First-principles data

Task: estimate the DFT-HSE06 result for RuPt in #164.
Answer: computed VBM–CBM gap 0.00 eV

Q: What does r2SCAN0 give for RbLiWO4 in #82?
A: The computed VBM–CBM gap is 7.57 eV.

Task: estimate the DFT-HSE06 result for ZnZrNi2 in #123 (constrained to the MgZrNi2 lattice).
Answer: computed VBM–CBM gap 0.00 eV

Q: What does MS0 give for RuRh4Al5 in #123?
A: The computed VBM–CBM gap is 0.00 eV.

Task: estimate the DFT-HSE06 result for LuCaPO in R-3m.
Answer: computed VBM–CBM gap 2.41 eV

Task: estimate the r2SCAN+D4 result for TlGaSSe in #160.
Answer: computed VBM–CBM gap 0.39 eV

Q: What does LDA (VWN) give for Co2ZrGe2 in I4/mmm (+1.6% biaxial strain in the (110) plane)?
A: The computed VBM–CBM gap is 0.00 eV.

Task: estimate the HSE12s result for LaAu2ZnGa in #119 (constrained to the SrAu2ZnGa lattice).
Answer: computed VBM–CBM gap 0.00 eV

Q: What does r2SCAN50+SOC give for CaSiO3 in Imma?
A: The computed VBM–CBM gap is 9.86 eV.

Q: What does revPBE0 give for Al4N3P in #215 (12 GPa) (remark: doubtful)?
A: The computed VBM–CBM gap is 1.19 eV.

Q: What does DFT-HSE06 give for Zn2SnSiAs4 in I-4?
A: The computed VBM–CBM gap is 1.39 eV.

Q: What does HLE16 give for Te2Se in #186?
A: The computed VBM–CBM gap is 0.75 eV.

Task: estimate the SCAN result for Ga3AlP2Sb2 in #156 (uniaxial [11-20] strain of -2%).
Answer: computed VBM–CBM gap 0.00 eV

Q: What does r2SCAN+D3(BJ) give for Sr2ZnO3 in #62 (biaxial ε∥ = +1%, (100) plane)?
A: The computed VBM–CBM gap is 3.21 eV.

Q: What does DFT-HSE06 give for AgCuCdSiTe4 in I-4?
A: The computed VBM–CBM gap is 1.16 eV.

Q: What does r2SCAN+D3(BJ)-ATM give for Ac4AsPH4Br2 in C2/m?
A: The computed VBM–CBM gap is 1.90 eV.

Task: estimate the DFT-PBEsol result for rutile VO2 in P42/mnm (-1% uniaxial strain along [110]).
Answer: computed VBM–CBM gap 0.00 eV
Experimentally, unstrained VO2 (phase not stated) has an optical gap of 0.6 eV (semiconducting low-temperature phase, approximate, gradual absorption edge, optical absorption).

Task: estimate the DFT-PBEsol result for Sc2TiMgN in #123.
Answer: computed VBM–CBM gap 0.00 eV

Task: estimate the B3PW91 result for As2TlO4F in #12.
Answer: computed VBM–CBM gap 2.46 eV

Task: estimate the DFT-HSE06 result for Li5CuO4 in #12 ((100) plane strained biaxially by -1.5%, remaining dimensions unchanged).
Answer: computed VBM–CBM gap 2.82 eV

Task: estimate the DFT-r2SCAN result for trizirconium tetranitride (Zr3N4) in #12.
Answer: computed VBM–CBM gap 1.17 eV
In experiments on Zr3N4 (phase not stated), the band gap is 2.2 eV (approximate value).

Task: estimate the DFT-HSE06 result for ferroelectric lithium metatantalate.
Answer: computed VBM–CBM gap 5.32 eV
Experiment gives it an optical gap of 4.64 eV (single crystal, optical absorption).

Q: What does LAK give for lanthanum monogermanide (LaGe) in #11?
A: The computed VBM–CBM gap is 0.00 eV.
Measurements on LaGe (Pnma) find a band gap of 0 eV (metallic, no gap).

Task: estimate the DFT-r2SCAN result for ordered InP0.2Sb0.8 in #160 (biaxial ε∥ = +3%, (0001) plane) (remark: doubtful: the gap is so narrow that the bands may be crossed or inverted).
Answer: computed VBM–CBM gap 0.08 eV